With LDA, we obtain for the (11-20) facet of Al3 As1 N1 P1 (space group P3m1) (film thickness 3.7 Å) an E_vac − E_CBM of 4.12 eV.

Calculations on a two-dimensional (2D) nanosheet of 2H-WSSe (layer count 2) with r²SCAN (remark: doubtful) yield an E_vac − E_CBM of 4.73 eV.

Calculations on the (100) facet of O4 Si1 Sn1 (space group Pmn2_1) (film thickness 4.4 Å) with GGA-PBEsol yield an E_vac − E_CBM of 6.82 eV.

Calculations on the (010) facet of O5 Ta1 V1 (space group P2_1/m) (film thickness 9.3 Å) with vdW-DF-cx yield an E_vac − E_CBM of 5.08 eV.

Calculations on the (11-20) surface of CdGeO3 (space group R-3c) (5.3 Å film) with rev-vdW-DF2 yield an E_vac − E_CBM of 5.21 eV.

When SnSe (orthorhombic (GeS-type, Pnma)) is measured, the electron affinity is 4.03 eV ((100) face, photoemission plus optical absorption). With r²SCAN+rVV10, we obtain for a two-dimensional (2D) nanosheet of orthorhombic tin(II) selenide (space group Pnma) (layer count 4) an E_vac − E_CBM of 3.65 eV.

Calculations on a sheet of α-PtO2 (space group P-3m1) (1 layer) with LDA yield an E_vac − E_CBM of 5.46 eV.

With HSE06@PBE, we obtain for the (001) facet of O6 Si2 Sn1 (space group C2/c) (film thickness 10.2 Å) an E_vac − E_CBM of 5.62 eV.

Calculations on the (001) facet of B1 scandium mononitride (film thickness 18.0 Å) with HSE yield an E_vac − E_CBM of 3.12 eV.

With HSE06@PBE, we obtain for the (010) facet of Ge3 S2 Se1 Sn3 Te3 (space group Cm) (film thickness 6.2 Å) an E_vac − E_CBM of 3.84 eV.

Calculations on the (010) surface of Zn5S3SeTe (space group Imm2) (5.9 Å film) with GGA-PBEsol yield an E_vac − E_CBM of 3.75 eV.

Calculations on a two-dimensional (2D) nanosheet of Al2 S1 Se1 with GGA-PBE yield an E_vac − E_CBM of 3.94 eV.

Calculations on the (11-20) facet of C1 Ge1 Sn2 (space group P3m1) (film thickness 3.9 Å) with GGA-PBE yield an E_vac − E_CBM of 4.09 eV.

Calculations on a two-dimensional (2D) nanosheet of Ga3 In3 S2 Se4 (space group Cm) (1 layer thick) with PBE+D3(BJ) (remark: doubtful) yield an E_vac − E_CBM of 4.24 eV.

When SnSe2 (P-3m1) is measured, the electron affinity is 5.18 eV (n-type). With PBE+D3, we obtain for a two-dimensional (2D) nanosheet of 1T-tin(IV) selenide (layer count 2) an E_vac − E_CBM of 5.29 eV.

With HSE06@PBE, we obtain for the (010) facet of digold trioxide (Au2O3) (space group Fdd2) (film thickness 9.6 Å) an E_vac − E_CBM of 6.24 eV.

Calculations on the (110) surface of TiSnS4 (space group Imma) (10.2 Å film) with rSCAN yield an E_vac − E_CBM of 5.53 eV.

In the lab, AlN (P63mc) shows an electron affinity of 1.9 eV. With LDA, we obtain for the (10-10) facet of aluminum nitride (AlN) (film thickness 10.8 Å) an E_vac − E_CBM of 3.33 eV.

Calculations on the (001) facet of wulfenite (lead(II) molybdate) (space group I4_1/a) (film thickness 15.4 Å) with GGA-PBE yield an E_vac − E_CBM of 4.43 eV.

Calculations on the (110) facet of As1 In2 P1 (space group I-42d) (film thickness 4.3 Å) with GGA-PBE yield an E_vac − E_CBM of 3.57 eV.

With HSE06@PBE, we obtain for a two-dimensional (2D) nanosheet of Mg1 O4 Sn3 (space group Amm2) (1 layer thick) (remark: doubtful) an E_vac − E_CBM of 2.48 eV.

Calculations on the (11-20) facet of sodium tantalum oxide (NaTaO3) (space group R3c) (film thickness 11.0 Å) with rev-vdW-DF2 yield an E_vac − E_CBM of 3.72 eV.

Calculations on the (100) facet of Ge1 Sc2 Se2 Te2 (space group Imm2) (film thickness 5.6 Å) with LDA yield an E_vac − E_CBM of 4.36 eV.

With GGA-PBEsol, we obtain for the (110) facet of Al1 In1 N2 (space group I-42d) (film thickness 8.3 Å) an E_vac − E_CBM of 4.37 eV.